Simulation summary

compound  symmetry  case  observed  method  remark  result
rhombohedral InGaTe2  R3m, rhombohedral  -  -  PBE+D3  without LO-TO splitting  maximum zone-center phonon frequency (no LO-TO splitting) 256 cm^-1
tetragonal In2AsP  P-4m2, tetragonal  -  -  PET-OMAD-S (machine-learned potential)  -  formation energy -0.20 eV atom⁻¹
trigonal K3ClBr2  P3m1, trigonal  ordered P3m1 structure with 31% unlike-atom pairs  -  DFT (PBEsol)  -  density 2.570 g/cm³; average nearest-neighbor distance 3.216 Å; unit-cell edge length a 4.428 Å; c 23.78 Å
tetragonal Li2SrSnS4  I-42m, tetragonal  pressure: 3 GPa  Li2SrSnS4 (I-42m) at ambient pressure: volume = 21.94 Å³/atom (296 K, diffraction)  PET-OMat-S (machine-learned potential)  -  mean atomic volume 21.2 Å^3/atom
orthorhombic HgSnSeTe  Ima2, orthorhombic  pressure: 3 GPa  -  DFT (PBE)  -  unit-cell edge length a 7.134 Å; unit-cell edge length b 7.384 Å; c 8.054 Å; density 8.233 g/cm³; average nearest-neighbor distance 2.840 Å; minimum first-shell coordination distance d_min of Se 2.740 Å
GeSiN2O  Cm  +3% uniaxial strain along [010], other dimensions held  -  DFT (PBE)  -  effective mass of electrons 0.44 m_e
hexagonal CsVBr3  P6_3/mmc, hexagonal  biaxially strained by +1.5% in the (0001) plane  unstrained CsVBr3 (P63/mmc): ordered moment = 1.87 μB (for V, neutron diffraction)  DFT (PBEsol)  -  largest local spin magnetic moment μ_spin 2.484 Bohr magnetons; strain energy per atom 1.256 meV/atom; mean in-plane stress σ∥ (positive = tensile) 0.476 GPa
cubic SiC7  P-43m, cubic  -  -  r²SCAN+rVV10  -  mean atomic volume 6.8 Å^3/atom
tetragonal Ge4Si  I-4m2, tetragonal  -  -  revTPSS  -  formation energy 0.02 eV atom⁻¹
tetragonal GeBiSbS4  I-4m2, tetragonal  -  -  DFT-LDA  -  mean atomic volume 22.8 Å^3/atom
trigonal Nb2Si3C3Sn2  P3m1, trigonal  -  -  r2SCAN meta-GGA  -  density of states within about 0.2 eV of the Fermi energy 0.613 states/eV per atom
MgCd2ZnSe4  I-4  -  -  PET-OMat-S (machine-learned potential)  -  VRH shear modulus G 18.47 GPa; isotropic Young's modulus in the Voigt–Reuss–Hill (VRH) scheme 48.96 GPa; elastic stiffness coefficient c11 61.78 GPa; elastic stiffness coefficient c12 39.34 GPa; elastic stiffness coefficient c13 39.10 GPa; elastic stiffness coefficient c33 61.90 GPa
hexagonal TiAl  P-6m2, hexagonal  (0001) plane strained biaxially by +2%, remaining dimensions unchanged  -  PET-OMat-S (machine-learned potential)  -  lowest zone-center optical phonon frequency (negative if imaginary) 192.1 cm^-1
LiCrS2  P-3m1  -  ordered moment = 2.26 μB (for Cr, powder neutron diffraction)  DFT (PBEsol)  not the ground state  largest local spin magnetic moment μ_spin 2.848 Bohr magnetons
BiPF10  P-1  +1% biaxial strain in the (010) plane  -  PBE+D3(BJ)  -  unit-cell edge length a 5.240 Å; unit-cell edge length b 5.352 Å; c 7.444 Å; density 3.883 g/cm³; average nearest-neighbor distance 1.789 Å; minimum first-shell coordination distance d_min of Bi 1.986 Å
fcc Al  -  pressure: 4.5 GPa  Al (Fm-3m) at ambient pressure: volume = 16.60 Å³/atom (diffraction)  PET-OMat-S (machine-learned potential)  -  mean atomic volume 15.6 Å^3/atom
monoclinic SnSiO4  P2_1, monoclinic  (010) plane strained biaxially by +1%, remaining dimensions unchanged  -  DFT (PBEsol)  doubtful  harmonic mean of the directional hole effective masses 4.687 m_e
trigonal Pb2CdSeTe2  P-3m1, trigonal  -  -  HSEsol  -  calculated bandgap energy 0.59 eV
orthorhombic SiS2  -  -  -  DFT-LDA  -  effective mass of electrons 0.87 m_e
half-Heusler ScAuSn  F-43m, cubic  [001] axis strained uniaxially by +3%  -  DFT (PBE)  -  strain energy per atom 5.196 meV/atom; uniaxial stress (+ tensile, − compressive) 2.385 GPa
BaMgTe2O7  Ama2  -3% uniaxial strain along [100]  -  PET-OMat-S (machine-learned potential)  -  strain energy per atom 7.503 meV/atom; uniaxial stress (+ tensile, − compressive) -5.441 GPa
monoclinic PtPdNi2Ge4  Pm, monoclinic  strained +1.5% in shear between [100] and [010]  -  revTPSS  -  density of states within about 0.2 eV of the Fermi energy 0.347 states/eV per atom
trigonal Al4TeSeS2  P3m1, trigonal  [11-20] axis strained uniaxially by +1%  -  PBEsol+D3(BJ)  -  calculated smallest direct gap 0.815 eV
diamond-cubic Ge  -  -  volume = 22.63 Å³/atom (298 K, diffraction)  DFT-LDA  -  mean atomic volume 22.2 Å^3/atom